With HISS, we obtain for VNiSb [Pnma] (on the lattice of VNiAs) a calculated E_g of 0.00 eV.

Calculations on C18H18Br2N2O2 [P-1, triclinic] (at 1 GPa) with r2SCAN+D3(BJ) yield a calculated E_g of 3.58 eV.

Calculations on Cs2NaLi2Br5 [P1, triclinic] (-1.5% uniaxial strain along [100]) with HSE yield a calculated E_g of 5.47 eV.

Calculations on CaAu5Si2 [Immm, orthorhombic] (+1% uniaxial strain along [010]) with GGA-PBEsol yield a calculated E_g of 0.00 eV.

Calculations on Zr6CO2 [P-31m, trigonal] (on the lattice of Ti6CO2) with mBEEF yield a calculated E_g of 0.00 eV.

Calculations on IrMn3Ag2 [Pm] (-2% biaxial strain in the (001) plane) with HSE yield a calculated E_g of 0.00 eV.

Calculations on μ-Ta7Co6 (-1% biaxial strain in the (0001) plane) with GGA-PBEsol yield a calculated E_g of 0.00 eV.

With r²SCAN, we obtain for CaGeP2O8 [C2/c, monoclinic] a calculated E_g of 5.05 eV.

With HSE06+D3, we obtain for C5H6N2O4 [P-1, triclinic] (+3% biaxial strain in the (010) plane) a calculated E_g of 4.96 eV.

With r²SCAN, we obtain for SrFeBi2O6 [R3] (spins up-up-down) a calculated E_g of 0.37 eV.

Calculations on Sn3CGe2 [P-4m2, tetragonal] (-0.75% uniaxial strain along [001]) with HSE yield a calculated E_g of 0.00 eV.

Calculations on rocksalt ZnO (-1.5% uniaxial strain along [001]) with TASK yield a calculated E_g of 2.34 eV. As measured, unstrained ZnO (P63mc) has a band gap of 3.2 eV (bulk).

With B3PW91, we obtain for SnZn7S7Se [P3m1] a calculated E_g of 1.33 eV.

Calculations on NbAg3 [Fm-3m, cubic] with PBEsol+SOC yield a calculated E_g of 0.00 eV.

With WC, we obtain for ScTa2Ga4 [I4/mmm, tetragonal] (on the lattice of ScV2Ga4) a calculated E_g of 0.00 eV.

Calculations on In2Ga2PSb3 [P3m1] with r2SCAN+rVV10 yield a calculated E_g of 0.00 eV.

Calculations on GaInAl2N4 [C2/m] (-0.75% uniaxial strain along [001]) with WC yield a calculated E_g of 2.04 eV.

With HSE, we obtain for Fe2Co [P-3m1, trigonal] (-1.2% biaxial strain in the (0001) plane) a calculated E_g of 0.00 eV.

With SCAN, we obtain for BaHgGe [P63/mmc] (on the lattice of BaHgSn) a calculated E_g of 0.00 eV.

Calculations on AgMnAuAsTe4 [I-4, tetragonal] with BEEF-vdW yield a calculated E_g of 0.00 eV.

With mTASK, we obtain for La2ZrScGa4 [P4/mmm] a calculated E_g of 0.00 eV.

Calculations on Sr2Ta2O7 [Cmc21, orthorhombic] (+1% biaxial strain in the (001) plane) with M06-SX yield a calculated E_g of 4.93 eV. When unstrained Sr2Ta2O7 (Cmcm) is measured, the band gap is 4.6 eV.

With HSE, we obtain for anti-rutile Ti2N (+1.5% shear strain between [110] and [001]) a calculated E_g of 0.00 eV.

With HSE03, we obtain for stannite Cu2ZnSnS4 (+0.75% uniaxial strain along [110]) a calculated E_g of 1.08 eV.

With WC, we obtain for CsNiO2 [Cmcm] (spins ferromagnetic) a calculated E_g of 0.00 eV.

With HSE, we obtain for Sc6PSb5 [C2/m] a calculated E_g of 0.00 eV.

With AK13, we obtain for MgSiO3 post-perovskite [Cmcm, orthorhombic] (+2.4% uniaxial strain along [100]) a calculated E_g of 6.15 eV. In experiments on unstrained MgSiO3 (enstatite, Pbca), the band gap is 8.8 eV (300 K, normal-incidence specular reflectance).

With HSE06+D3, we obtain for C4H5F3O3 [P-1, triclinic] (at 6 GPa) a calculated E_g of 6.67 eV.

Calculations on NaNbO3 [P4mm] with DFT-LDA yield a calculated E_g of 1.76 eV. As measured, NaNbO3 (Pbcm) has a band gap of 3.4 eV (approximate typical value).

Calculations on tetragonal BaWO4 (-3.6% uniaxial strain along [001], other dimensions held) with evGW0@r2SCAN yield a calculated E_g of 7.49 eV.

Calculations on B4P3As [P3m1, trigonal] (+1.2% shear strain between [11-20] and [1-100]) with rMGGAC yield a calculated E_g of 1.20 eV.

Calculations on ZrMg2Ga [I4/mmm, tetragonal] (on the lattice of ZrIn2Ga) with HISS+SOC yield a calculated E_g of 0.00 eV.